First-principles data

r2SCAN meta-GGA gives Nb₅As₆ (space group P6₃/mcm, hexagonal) a volume of 18.9 A^3/atom.

Measurements on Sr2NiTeO6 (C2/m) find a volume of 12.34 Å³/atom (diffraction). DFT (PBE) gives Sr₂NiTeO₆ (space group P4/mbm, tetragonal) a volume of 13.0 A^3/atom.